Simulation summary

[DFT-PBE] CuPt-ordered In₀.₅Ga₀.₅As, cadmium-on-gallium substitution, 1/7 substitution (remark: doubtful: it includes the strain energy of another functional's geometry): ΔE_sub = 0.80 eV
[DFT (LDA)] Al2 Ge1 I2 Pb1 in P3m1, no. 156, atomically thin sheet, 2-layer: mean density of states in a window of roughly ±0.2 eV centred on E_F = 0.323 states/eV per atom
[r2SCAN+D3(BJ)] ZrSnS2Se2 in P2/m: unit-cell parameter a = 6.081 Å, lattice parameter b = 3.724 Å, cell length c = 6.577 Å
[PW91] Hg1 Mg1 S4 Se2 Zn4 in Cm, no. 8 (remark: doubtful: it includes the strain energy of another functional's geometry): formation energy from the elements = -0.75 eV atom⁻¹
[DFT-HSE06] tetragonal germanium dioxide, neutral oxygen vacancy, 24-atom supercell at -2% (001) epitaxial strain: calculated largest spacing between adjacent energy levels near the Fermi level = 2.084 eV, calculated HOMO-LUMO gap = 2.084 eV; vs observed: undoped GeO2 (rutile, P42/mnm): band gap = 4.68 eV (10 K, optical absorption)
[PET-OMat-S+D3(BJ) (machine-learned potential)] Mo1 Se3 Te1 W1 in P3m1, no. 156, neutral selenium vacancy (site 3 of 6), 36 atoms per supercell, pure elements as reference: defect formation enthalpy ΔH_f = 3.41 eV
[HSE06@PBE] alpha-beryllium bromide: calculated largest spacing between adjacent energy levels near the Fermi level = 6.515 eV, calculated HOMO-LUMO gap = 6.515 eV
[r2SCAN+rVV10] Al1 Ga2 In1 Sb4(112̄0) slab in R3m, no. 160, 8.8 Å thick film (remark: doubtful: it includes the strain energy of another functional's geometry): surface energy = 0.62 J m⁻²
[SevenNet-l3i5 (machine-learned potential)] rock salt potassium fluoride: formation energy from the elements = -2.78 eV atom⁻¹; vs observed: formation enthalpy = -134.5 kcal/mol (298 K)
[PBE+D3(BJ)] Bi2Sb2Se3Te3 in C2/m: unit-cell parameter a = 19.54 Å, lattice parameter b = 4.216 Å, cell length c = 7.305 Å, density = 7.126 g/cc, average nearest-neighbour interatomic distance = 2.904 Å, lattice parameter β (conventional cell) = 97.04 °
[DFT-PBEsol] cubic perovskite barium stannate: unit-cell parameter a = 4.129 Å, density = 7.174 g/cc, average nearest-neighbour interatomic distance = 2.235 Å, average nearest-neighbor distance around Sn (CN = 6) = 2.064 Å; vs observed: a = 4.116 Å (cubic), density = 7.24 g/cm³
[DFT-PBEsol] Cu3 S2 Se2 V1 in Cmm2, no. 35: Cu₃VSe₄–Cu₃VS₄ mixing energy (P4̄3m endmembers as reference) = -2.885 meV atom⁻¹